Calculated properties

thionyl chloride (P21/c, no. 14) (at p = 2 GPa) was studied in r2SCAN+D3(BJ), where its calculated energy band gap equals 3.8 eV.
Within LDA+U, ZrTiO4 (I41md) (at 3 GPa) is found to have an electron band mass of 1.03 mₑ.
Within vdW-DF-cx, InNiSr (Pnma, no. 62) is found to have an atomic volume of 22 Å3/atom.
Pd2NpSi2 (I4/mmm, no. 139) was studied in PBEsol+SOC, where its calculated energy band gap equals 0.0 eV.
ReSnF6 (R-3, no. 148) was studied in vdW-DF, where its mh* (harmonic average over directions) equals 2.641 mₑ and its largest local spin magnetic moment μ_spin equals 2.220 Bohr magnetons.
Within r²SCAN, SrPbF6 (R-3) is found to have a Hill-averaged shear modulus GH of 23.29 GPa, a VRH Young's modulus of 60.71 GPa, an elastic constant C11 of 90.10 GPa, an elastic constant C12 of 35.22 GPa and an elastic constant C13 of 20.67 GPa.
Within LDA, Sn2SeTe (Pmn21, no. 31) (ε_[100] = +0.8%, uniaxial) is found to have a mh* (harmonic average over directions) of 0.209 mₑ.
SnPtS4 (P-4m2) was studied in HSE, where its calculated energy band gap equals 2.3 eV.
YbFCl (P4/nmm) was studied in Hartree-Fock, where its reflectance at 589 nm equals 4.257 %, its index of refraction at 589 nm equals 1.520, its 589 nm extinction coefficient equals 0.000, its index of refraction at 193 nm equals 1.558 and its 193 nm extinction coefficient equals 0.000.
Within r²SCAN, ferrous pyrophosphate (C2/m, no. 12) (ε_[010] = +1%, uniaxial) is found to have an atomic volume of 11 Å3/atom. As measured, unstrained Fe2P2O7 (P21/c) has a volume of 11.11 Å³/atom (298 K, diffraction).
Al2Ni4IrRuC (P4/mmm, no. 123) ([110] axis strained by +3.6%, remaining dimensions unchanged) was studied in GGA-PBEsol, where its electronic density of states near the Fermi level (within about 0.4 eV) equals 0.662 states/eV per atom, its E_strain equals 13.87 meV/atom and its uniaxial normal stress (compression negative) equals 10.22 GPa.
Within vdW-DF3-opt1, C27H20OS2 (P-1) is found to have a mh* (harmonic average over directions) of 5.360 mₑ.